Föppl-structure lithium peroxide, +1.6% biaxial strain in the (0001) plane by DD-RSH-CAM => calculated lowest direct bandgap 7.044 eV [expt.: unstrained LiO (P63/mmc): optical gap 3.0 eV (powder, 295 K, UV/Vis diffuse reflectance)]
GaAsSiS (P3m1) by SevenNet-l3i5+D3(BJ) (machine-learned potential) (remark: without LO-TO splitting) => maximum zone-center phonon frequency (no LO-TO splitting) 384 cm^-1
orthorhombic CuCd (Pnma, No. 62) by SG4 => volume 16 Å³ per atom
tetragonal In6P2As3Sb (P-4m2, No. 115) by r2SCAN => a-axis length 4.329 Å, lattice constant c 18.30 Å, density 5.314 g/cm^3, mean nearest-neighbour distance 2.629 Å
tetragonal MgZr2Ti (P4/mmm, No. 123) by optB88-vdW => N(E) within ~0.2 eV of EF 0.934 states/eV per atom, average Fermi velocity 2.778 10⁵ m/s
trigonal diphosphorus triselenide (P-3m1, No. 164), on the lattice of As2Se3 by r²SCAN-L (remark: doubtful: the gap is so narrow that the bands may be crossed or inverted) => calculated lowest direct bandgap 0.539 eV
trigonal ReFePd (P3m1, No. 156) by r2SCAN (remark: not the ground state; doubtful) => heat of formation 0.4 eV/atom
Li4AuNI2 (Immm) by PBEsol+U => ΘD (elastic) 215.8 K
hexagonal RbLa2TlSe4 (P-6m2, No. 187) by r2SCAN => ε(0) 14
trigonal BaNiZnF6 (P312, No. 149) by LDA => total magnetic moment per atom 0.2 Bohr magnetons per atom
trigonal RuCoNiAl3 (P3m1, No. 156) by r2SCAN => a-axis length 4.090 Å, lattice constant c 5.015 Å, density 6.849 g/cm^3, mean nearest-neighbour distance 2.473 Å
orthorhombic TiVGe (Pmm2, No. 25) by WC => N(E) within ~0.2 eV of EF 0.734 states/eV per atom